Computed values

[PET-OMAD-S (machine-learned potential)] chalcopyrite zinc tin arsenide (I-42d): mean atomic volume = 25.1 Å^3/atom [measured: volume = 25.04 Å³/atom (diffraction)]